Calculated properties

[HSE06] Na2CuO2 (Cmc21): calculated minimum direct energy gap = 2.49 eV, D_calc = 3.84 g/cm³, energy above the lowest-energy combination of other phases = -7 meV atom⁻¹
[HSE06] LiSiON (Pca21): calculated minimum direct energy gap = 7.21 eV
[HSE06] calcite-type YbBO3: calculated minimum direct energy gap = 4.59 eV
[HSE06] Yb2Si (Fm-3m): calculated minimum direct energy gap = 0.33 eV
[HSE06] Mg3SbN (R-3m): calculated minimum direct energy gap = 1.80 eV, calculated energy gap including spin-orbit interaction = 1.25 eV; vs measured: Mg3SbN (Pm-3m): smallest direct gap = 1.3 eV (film, 295 K, optical absorption onset)
[HSE06] BaSr7Ti4Tc4O24 (Pmmm): calculated minimum direct energy gap = 2.60 eV
[r²SCAN] GdIn3O6 (P-3m1): calculated minimum direct energy gap = 1.52 eV
[HSEsol] Cs4PtAu2 (I-42d): calculated minimum direct energy gap = 2.05 eV, calculated energy gap including spin-orbit interaction = 1.75 eV, D_calc = 6.58 g/cm³, energy above the lowest-energy combination of other phases = 84 meV atom⁻¹
[HSE06] Ge4Te3S (R3m): calculated minimum direct energy gap = 0.26 eV, calculated energy gap including spin-orbit interaction = 0.19 eV
[HSE06] Mo5O14Cl2 (P21): calculated minimum direct energy gap = 2.85 eV
[r2SCAN+rVV10] SrCuAsF7 (P-1): calculated minimum direct energy gap = 1.63 eV
[HSE06] rutile-type PdF2: calculated minimum direct energy gap = 3.23 eV
[HSE06] Bi14Mo5O36 (C2): calculated minimum direct energy gap = 3.54 eV
[HSE06] BiAlO3 (Cm): calculated minimum direct energy gap = 3.67 eV
[r²SCAN] BaCa2O3 (Pmma): calculated minimum direct energy gap = 3.09 eV
[HSE06] MgMn3GeSe2 (P4/nmm): calculated minimum direct energy gap = 1.08 eV